DFT results

With PET-OMAD-S (machine-learned potential), we obtain for Ag5InSn2 in Pmm2 (2 GPa) a volume of 19 Å³/atom.

With SevenNet-0 (machine-learned potential), we obtain for CsLi2CuS2 in P-6m2 a volume of 24 Å³/atom.

Calculations on zinc-blende GaAs with PET-OMAD-S (machine-learned potential) yield a volume of 23 Å³/atom. In the lab, it shows a volume of 22.59 Å³/atom (diffraction).

With DFT-r2SCAN, we obtain for Ga2AlAs3 in Imm2 a volume of 23 Å³/atom.

With PBE+D4, we obtain for K2NaGaP2 in Ibam a volume of 25 Å³/atom. Measurements on K2NaGaP2 (Ibam) find a volume of 25.56 Å³/atom (diffraction).

Calculations on Co2Pd3Si10 in I4/mmm (-0.8% (001) biaxial strain) with DFT-r2SCAN yield a volume of 14 Å³/atom.

Calculations on Ta2Nb2AsP3 in C2 (+2% uniaxial strain along [100]) with PET-OMat-S (machine-learned potential) yield a volume of 17 Å³/atom.

Calculations on InGaTe2 in P4/mmm with SevenNet-l3i5 (machine-learned potential) yield a volume of 29 Å³/atom.

With PET-OMat-S+D3(BJ) (machine-learned potential), we obtain for In3AlAs2P2 in Amm2 a volume of 25 Å³/atom.

Calculations on Hf2ZrGeO8 in P2/m with DFT-r2SCAN yield a volume of 12 Å³/atom.

With DFT-PBE, we obtain for Ga2Al in I4/mmm a volume of 18 Å³/atom.

With DFT (LDA), we obtain for CuIn5Se8 in P-42m a volume of 26 Å³/atom.

Calculations on Hf4CN3 in Cmmm (+3% [100] uniaxial strain) with DFT-PBEsol yield a volume of 12 Å³/atom.

Calculations on Cs2BaSnI6 in P4/m (-1% (001) biaxial strain) with DFT-PBEsol yield a volume of 49 Å³/atom.

Calculations on PbZn2N2 in P-3m1 with DFT-PBE yield a volume of 14 Å³/atom.

Calculations on HfZrTi2N4 in Pmmm with MACE-MPA-0 (machine-learned potential) yield a volume of 11 Å³/atom.

With DFT-PBEsol, we obtain for Y7AlN8 in Cm a volume of 16 Å³/atom.

With PET-OMAD-S (machine-learned potential), we obtain for SrCuP in P63/mmc a volume of 20 Å³/atom.

With PET-OMat-S (machine-learned potential), we obtain for MgCd5S6 in P31m (+1% uniaxial strain along [0001]) a volume of 26 Å³/atom.

Calculations on wurtzite AlSb with PET-MAD-S 1.6+D3(BJ) (machine-learned potential) yield a volume of 29 Å³/atom. In the lab, AlSb (F-43m) shows a volume of 28.86 Å³/atom (diffraction).

Calculations on Ru2PtNi in P4/mmm with DFT-PBEsol yield a volume of 13 Å³/atom.

Calculations on TlSbO2 in P4mm with MACE-MPA-0+D3(BJ) (machine-learned potential) yield a volume of 20 Å³/atom.

With DFT-PBEsol, we obtain for MoWN2 in P-6m2 (+0.8% (10-10) biaxial strain) a volume of 10 Å³/atom.

With DFT-r2SCAN, we obtain for bct Sn in I4/mmm a volume of 27 Å³/atom. In the lab, Sn (I4/mmm) shows a volume of 29.51 Å³/atom (diffraction).

With GFN1-xTB (tight binding), we obtain for Ge3Si5 in C2/c a volume of 23 Å³/atom.

With DFT-PBE, we obtain for NaLiBi2O6 in R3 a volume of 13 Å³/atom.

Calculations on RbF in F-43m with DFT-r2SCAN yield a volume of 30 Å³/atom. In experiments on RbF (Fm-3m), the volume is 22.43 Å³/atom (diffraction).

With DFT-r2SCAN, we obtain for NaYAsBr in R3m (at 2 GPa) a volume of 26 Å³/atom.

Calculations on Hf2GeSiO8 in Cmm2 with SevenNet-l3i5 (machine-learned potential) yield a volume of 11 Å³/atom.

With DFT-PBEsol, we obtain for In4GaAlP6 in Cm (-1.5% [100] uniaxial strain) a volume of 23 Å³/atom.

Calculations on NiAs-type CoSb in P63/mmc with DFT-PBEsol yield a volume of 16 Å³/atom. In experiments on CoSb (P63/mmc), the volume is 17.03 Å³/atom (diffraction).

With PET-MAD-S 1.6 (machine-learned potential), we obtain for Al2TaNbO8 in Cm a volume of 12 Å³/atom.